First-principles data

CsDyCdSe3 (space group Cmcm); r²SCAN; E_form: -1.61 eV atom⁻¹
As2 Au1 La1 (space group P4/nmm); GGA-PBE; theoretical density: 8.88 g/cm³; ΔE vs. competing phases: 18 meV atom⁻¹; cohesive energy of the solid: 4.11 eV atom⁻¹; DOS at the Fermi level: 0.26 per eV per atom
Cu5O2(AsO4)2 (space group P-1); r²SCAN; maximum on-site magnetic moment: 0.65 Bohr magnetons; saturation magnetisation μ_0M_s: 0.00 T; energetic preference for ferromagnetism over the lowest-lying alternative ordering: -13 meV per magnetic atom
Cl5 Co1 Mo1 (space group C2/m); r2SCAN+U; net magnetization: 0.00 μ_B/atom
Br5 Cs1 La2 (space group I4/mcm); HSE06+D3; calculated band gap: 0.78 eV
B2 Be1 Li2 O5 (space group C2); HSE; E_form: -2.46 eV atom⁻¹
Hg2BrCl (space group P213); r2SCAN+rVV10; theoretical density: 6.25 g/cm³; ΔE vs. competing phases: 93 meV atom⁻¹; cohesive energy of the solid: 1.59 eV atom⁻¹
Ba1 Cd1 O8 S2 (space group R-3m); HSE; volume per atom: 13.1 Å³ per atom
Cr1 La2 O8 Re1 (space group P-1); r²SCAN; maximum on-site magnetic moment: 2.24 Bohr magnetons; saturation magnetisation μ_0M_s: 0.00 T; energetic preference for ferromagnetism over the lowest-lying alternative ordering: -26.4 meV per magnetic atom
LiCrO2 (space group P63mc); r2SCAN+U; E_form: -2.39 eV atom⁻¹
Mg3 Sc1 (space group Pm-3m); GGA-PBEsol; volume per atom: 22.5 Å³ per atom
Cs3Ba2Pa3O11 (space group P4/mmm); r²SCAN; theoretical density: 7.03 g/cm³; ΔE vs. competing phases: 74 meV atom⁻¹; cohesive energy of the solid: 6.18 eV atom⁻¹
Mn7 O8 (space group I4/mmm); r2SCAN+U; theoretical density: 5.08 g/cm³; DOS at the Fermi level: 0.109 per eV per atom
CaCoSi2O6 pyroxene; PBE+U; maximum on-site magnetic moment: 2.60 Bohr magnetons; saturation magnetisation μ_0M_s: 0.00 T; energetic preference for ferromagnetism over the lowest-lying alternative ordering: -2 meV per magnetic atom [experimental value: ordered moment 3.3 μB (for Co, give or take 0.15, by neutron diffraction, on a powder)]
Pd2 Si2 Zr1 (space group I4/mmm), no spin; GGA-PBE; theoretical density: 7.45 g/cm³; cohesive energy of the solid: 5.34 eV atom⁻¹; DOS at the Fermi level: 0.51 per eV per atom
Lu3ScO6 (space group R-3); GGA-PBEsol; volume per atom: 13.2 Å³ per atom